Calculated properties

The (001) surface plane of NbNiGe (#139) (19.3 Å film) was studied in GGA-PBEsol, where its N(E) within ~0.2 eV of E$_F$ equals 0.689 states/eV per atom.

A substitutional Si impurity at the O site (3-fold site) in monoclinic zirconia (#14) (1 in 16) was studied in HISS, where its calculated largest eigenvalue gap in the neighborhood of the Fermi level equals 2.815 eV and its calculated energy gap between occupied and unoccupied states equals 2.113 eV. Experimentally, undoped ZrO2 (P21/c) has a band gap of 5.5 eV.

Within GGA-PBEsol, the (100) surface of SrRuP (P4/nmm) (6.0 Å film) is found to have a γ$_{surf}$ of 1.3 J/m².

The (110) surface plane of Sc$_5$FeZn$_4$ (#123) (6.8 Å film) was studied in HSE, where its E$_{vac}$ − E$_F$ equals 3.9 eV.